Simulation summary

* ZnSbAsO6 [P312]: hybrid DFT (HSE06) volume 10.8 Å³/atom
* NaLi2Sb [Fm-3m]: DFT (r2SCAN) density 3.34 g/cm³, energy above competing phases -7 meV/atom, cohesive energy 2.39 eV/atom
* ordered Hf0.5Zr0.5RuH3 [Amm2]: DFT (r2SCAN) net moment 0.00 μB/atom
* NaCaScBr6 [P312]: hybrid DFT (HSE06) calculated least direct gap 4.61 eV
* CoPS [Pca21]: DFT (r2SCAN) density 5.13 g/cm³, energy above competing phases -90 meV/atom, cohesive energy 4.30 eV/atom; vs experiment: CoPS (pyrite-type derivative): density = 5.08 g/cm³ (298 K, tetragonal, X-ray density)
* K4CaZnO4 [I222]: DFT (r2SCAN) energy of formation -1.69 eV/atom
* CuPt-ordered GaAs0.5P0.5 [R3m], start: r²SCAN: G0W0 from r2SCAN least direct gap by G0W0 from r2SCAN 2.04 eV, excess of the least direct gap over the band gap by G0W0 from r2SCAN 0.00 eV; vs experiment: GaAs0.5P0.5 (alloy, F-43m): smallest direct gap = 2.04 eV (polycrystal, 1e+17 carriers per cm³, 300 K, electroreflectance)
* KCu4Se3 [P4/mmm]: DFT (r2SCAN) phonon-limited resistivity at 300 K along the best direction in r2SCAN 62.64 μΩ cm
* RuOsBeO [Pmc21]: DFT (r2SCAN) density 12.52 g/cm³, energy above competing phases 102 meV/atom, cohesive energy 6.66 eV/atom, states at Fermi level 0.38 per eV per atom
* CaLaH4F [R3m]: DFT (r2SCAN) density 3.93 g/cm³, cohesive energy 3.72 eV/atom
* Na6SnSb [P3m1]: DFT (r2SCAN) spin polarisation of the current, negative for the minority spin -9 %, lowest plasma frequency of any direction 0.31 eV, highest plasma frequency of any direction 2.44 eV, resistivity times mean free path 47.6 10⁻¹⁶ Ω m², resistivity times mean free path, along the best axis 32.5 10⁻¹⁶ Ω m², resistivity times mean free path, along the worst axis 699.2 10⁻¹⁶ Ω m²
* ScP3O9 [R3]: DFT (r2SCAN) net moment 0.00 μB/atom
* Pr2Pt8B [Amm2]: r2SCAN+rVV10 volume 17.6 Å³/atom
* Hf2GeTeSe [R3m]: DFT (r2SCAN) phonon-limited resistivity at 300 K 27.6 μΩ cm
* Ba2HfTe2Se2 [Pnma]: r2SCAN+rVV10 density 5.76 g/cm³, energy above competing phases 131 meV/atom, cohesive energy 4.84 eV/atom
* Li2BeSiTe4 [Pc]: DFT (r2SCAN) energy of formation -0.60 eV/atom
* Ba2ZnI2Cl4 [Fmm2]: r2SCAN+rVV10 lowest optical vibration at Γ -30 cm⁻¹, highest vibration at Γ, with the longitudinal shift 376 cm⁻¹
* SrSn3 [Pm-3m]: DFT (r2SCAN) volume 28.4 Å³/atom
* CeRh6Si4 [P-6m2]: DFT-PBEsol volume 14.3 Å³/atom
* Y2CoRhB4 [Pmn21]: DFT (r2SCAN) root-mean-square Fermi velocity 1.77 10⁵ m/s
* BaRhSn2Sb [I4mm]: DFT-PBEsol density 7.66 g/cm³, states at Fermi level 0.32 per eV per atom
* rock salt LaP [Fm-3m]: DFT (r2SCAN) density-of-states mass of the electrons 0.502 mₑ, electron mass in the lightest direction 0.16 mₑ, electron mass in the heaviest direction 0.16 mₑ, electrons' distance to the next band at their edge 3.11 eV, density-of-states mass of the holes 1.041 mₑ, hole mass in the lightest direction 0.379 mₑ
* Ce2N2Te [I4/mmm]: DFT (r2SCAN) volume 20.4 Å³/atom
* SrPdZn2 [Cmcm]: DFT (r2SCAN) energy of formation -0.48 eV/atom
* Tl2SrS2 [R-3m]: optB86b-vdW net moment 0.00 μB/atom
* La2C3 [C2/m]: r2SCAN+rVV10 volume 19.1 Å³/atom; vs experiment: La2C3 (I-43d): volume = 17.14 Å³/atom (diffraction)
* Li4SrN2 [I41/amd]: r2SCAN+rVV10 holes' distance to the next band at their edge 0.20 eV, electrons' least distance to the next band, among the states near their edge 1.25 eV, holes' least distance to the next band, among the states near their edge 0.07 eV, mean mass of the heavier carrier 4.69 mₑ, contrast between the electrons' and the holes' directions 13.3
* MgIn2Se4 [I-4]: r2SCAN+rVV10 net moment 0.00 μB/atom
* TlSn2Te3 [P-3m1]: r2SCAN+rVV10 net moment 0.00 μB/atom
* WTcP2 [P-6m2]: DFT (r2SCAN) energy of formation -0.48 eV/atom
* RbTlTi2O5 [Cm]: DFT (r2SCAN) net moment 0.00 μB/atom
* NaCN [Imm2]: hybrid DFT (HSE06) calculated least direct gap 7.11 eV